[PBE0] Cs3H2F (space group #71): strong-absorption edge at α = 10 × 10⁴ cm⁻¹ = 5.055 eV, reflectance R at λ = 589 nm = 5.632 %, n(589 nm) = 1.622, optical extinction coefficient at a wavelength of 589 nm = 0.000, n(193 nm) = 1.731, optical extinction coefficient at a wavelength of 193 nm = 0.242
[MS-B86bl] HgSrBaGe (space group #216): N(E) within ~0.4 eV of E_F = 0.220 states/eV per atom
[HSE06] chalcopyrite AlAgTe2, under biaxial strain of +3% in the (100) plane: volume per atom = 31 A^3/atom [expt.: unstrained AlAgTe2 (I-42d): volume = 29.31 Å³/atom (diffraction)]
[AFQMC] AsOF (space group P21): cohesive energy = 3.878 eV atom⁻¹
[r²SCAN+rVV10] C5Cl8F4N2O (space group C2/c): calculated bandgap = 4.5 eV
[SOGGA] Au3Ir (space group #221): bulk elastic modulus = 228 GPa
[r²SCAN+rVV10] PbSnAs2 (space group #160): ΔE_f = 0.0 eV atom⁻¹
[PBEsol] Sn5AuCo4 (space group #123): N(E) within ~0.2 eV of E_F = 0.805 states/eV per atom, spin polarization around the Fermi energy = -42.30 %, largest on-site spin moment = 0.650 μB
[r²SCAN50] BiBa2Sb3O8 (space group #8): calculated direct band gap = 6.749 eV
[vdW-DF] Ru2ScZr2Mg (space group #139): calculated bandgap = 0.0 eV
[PBEsol] GaAg2BSe4 (space group #40): mass per unit volume = 5.837 g cm⁻³, average nearest-neighbor distance = 2.239 Å, a-axis length = 8.081 Å, unit-cell parameter b = 8.151 Å, c lattice constant = 10.58 Å
[rSCAN] TlBaO6I (space group #149): volume per atom = 17 A^3/atom